Ga3AlAs3Sb in #6 | GFN1-xTB (tight binding) | lowest zone-centre optic mode frequency (negative when imaginary): 14.59 cm⁻¹
LiHgB2Si2 in #164, pressure: 3 GPa | DFT-PBE | lattice parameter a: 3.417 Å | lattice constant c: 8.360 Å | crystallographic density Dx: 5.604 g cm⁻³ | avg. NN distance rNN: 2.262 Å | ⟨dNN⟩ (Hg site, 12-fold coordination): 3.216 Å
InGa2AlO6 in #146 | PBE+D3(BJ) (remark: doubtful: it includes the strain energy of another functional's geometry) | heat of formation: -2.05 eV atom⁻¹
cadmium metastannate (CdSnO3) in #8, under biaxial strain of +1% in the (100) plane | DFT-PBE | energy difference ΔE with respect to the unstrained lattice: 2.252 meV/atom | mean in-plane stress (negative in compression): 2.876 GPa
LaAlMnO5 in #144 | DFT (r2SCAN) | magnetic moment: 0.38 μB per atom
InCu7O4 in #12, under biaxial strain of -3% in the (100) plane | DFT-PBEsol | first-shell O bond distance (max.): 1.857 Å | strain perpendicular to the (100) plane: 5.301 %
TlGaSeTe in #5, sheared by +1.12% between the [100] and [010] axes | PBE0@PBE | calculated lowest direct bandgap: 1.613 eV
Li5SbO in #216, with the lattice vectors of Li5BiO | PBE+D3(BJ) | directionally averaged hole effective mass (harmonic mean): 0.214 m0
Al3PAs2 in #9 | DFT-PBEsol | heat of formation: -0.48 eV atom⁻¹
zinc tetraphosphide (ZnP4) in #92, -1.2% strain applied along the [100] axis | MACE-MPA-0 (machine-learned potential) | energy difference ΔE with respect to the unstrained lattice: -0.609 meV/atom | σ_uniaxial (tensile > 0): -1.039 GPa
YGaAlN3 in #8 | DFT-PBE | lattice parameter a: 5.860 Å | unit cell dimension b: 10.26 Å | lattice constant c: 5.229 Å | crystallographic density Dx: 4.809 g cm⁻³ | avg. NN distance rNN: 1.981 Å | β angle of the conventional unit cell: 90.09 deg
cupric sulfide (CuS) in #131 | MACE-MPA-0 (machine-learned potential) | atomic volume: 18.0 Å3/atom; vs experiment: CuS (P63/mmc): volume 17.04 Å³/atom (diffraction)
hexagonal diamond Si in P63/mmc, +1.6% uniaxial strain along [0001] | GFN1-xTB (tight binding) | atomic volume: 22.2 Å3/atom; vs experiment: unstrained Si (Fd-3m): volume 20.02 Å³/atom (298 K, diffraction)
Pt2GeSi in Pmma, -1.5% biaxial strain in the (001) plane | DFT-PBE | lattice parameter a: 4.898 Å | unit cell dimension b: 4.904 Å | lattice constant c: 5.112 Å | crystallographic density Dx: 13.28 g cm⁻³ | avg. NN distance rNN: 2.525 Å | minimum first-shell coordination distance d_min of Ge: 2.520 Å
SrNaInHg in #129 | DFT-PBE | calculated bandgap energy: 0.00 eV
Li2CdSiS4 in I-4 | MACE-MPA-0 (machine-learned potential) (remark: without LO-TO splitting) | highest-frequency Γ mode without LO–TO splitting: 470 cm⁻¹
silicon carbide (SiC) in #194 | DFT-PBEsol | heat of formation: 0.44 eV atom⁻¹; vs experiment: SiC (cubic, F-43m): formation enthalpy -66.9 kJ/mol (298 K)
Y2ScInN4 in #12 | PET-MAD-S 1.6 (machine-learned potential) | VRH shear modulus G: 104.5 GPa | E_Hill: 259.8 GPa | Hill-averaged Poisson ratio: 0.242 | longitudinal wave velocity of the polycrystalline aggregate: 7.076 km s⁻¹ | polycrystalline transverse sound velocity: 4.125 km s⁻¹ | Debye temperature from elastic constants: 575.0 K
LiAg3 in #194, under biaxial strain of +3% in the (0001) plane | MS2 | total density of states (TDOS) at EF: 0.299 states/eV per atom
Zr2CN in #166 | DFT (r2SCAN) | atomic volume: 12.6 Å3/atom
CsYNi4As4 in #12 | DFT-PBE | atomic volume: 21.4 Å3/atom
Ba2Pd7Hg3O14 in C2/m, -1.2% uniaxial strain along [001] | DFT-PBE | lattice parameter a: 10.82 Å | unit cell dimension b: 6.491 Å | lattice constant c: 10.84 Å | crystallographic density Dx: 8.047 g cm⁻³ | avg. NN distance rNN: 2.091 Å | minimum first-shell coordination distance d_min of Hg: 2.024 Å
titanium orthosilicate (TiSiO4) in #187, +3% strain applied along the [1-100] axis | DFT (LDA) | lattice parameter a: 5.657 Å | lattice constant c: 8.933 Å | crystallographic density Dx: 1.921 g cm⁻³ | avg. NN distance rNN: 1.655 Å | minimum first-shell coordination distance d_min of Ti: 1.784 Å | first-shell Ti bond distance (max.): 1.802 Å
stannic oxide (SnO2) in #227 | DFT-PBEsol | calculated bandgap energy: 1.68 eV; vs experiment: SnO2 (P42/mnm): band gap 3.6 eV (bulk)
MnFePt3Ni3 in P-4m2 | PET-OMat-S (machine-learned potential) | lowest zone-centre optic mode frequency (negative when imaginary): 89.30 cm⁻¹
B2 cobalt aluminide | DFT-PBEsol | crystallographic density Dx: 6.340 g cm⁻³ | avg. NN distance rNN: 2.445 Å | lattice parameter a: 2.823 Å | ⟨dNN⟩ (Al site, 8-fold coordination): 2.445 Å; vs experiment: density 6.07 g/cm³ (pycnometric), a = 2.863 Å (B2)
Ga2MnSi in #225 | DFT-PBEsol (remark: not the ground state) | density of states N(E) averaged over approximately EF ± 0.2 eV: 0.830 states/eV per atom | mean Fermi velocity ⟨vF⟩: 3.923 10⁵ m/s | spin polarisation of the electronic states near the Fermi level: -63.99 % | maximum local spin moment: 3.223 μ_B
trirutile zinc tantalate, -2.4% strain applied along the [110] axis | PET-OMat-S (machine-learned potential) | energy difference ΔE with respect to the unstrained lattice: 6.579 meV/atom | σ_uniaxial (tensile > 0): -7.481 GPa
tetragonal BaO2 in I4/mmm | SCAN | calculated lowest direct bandgap: 2.776 eV
HfP2S6 in #43 | DFT-PBEsol | directionally averaged hole effective mass (harmonic mean): 1.494 m0
Cu2IrGa in Fm-3m | PET-OMat-S (machine-learned potential) | heat of formation: 0.02 eV atom⁻¹
ZrHfSe4 in #65 | DFT-PBE | crystallographic density Dx: 6.084 g cm⁻³ | avg. NN distance rNN: 2.641 Å | lattice parameter a: 9.132 Å | unit cell dimension b: 9.143 Å | lattice constant c: 3.828 Å | ⟨dNN⟩ (Zr site, 6-fold coordination): 2.689 Å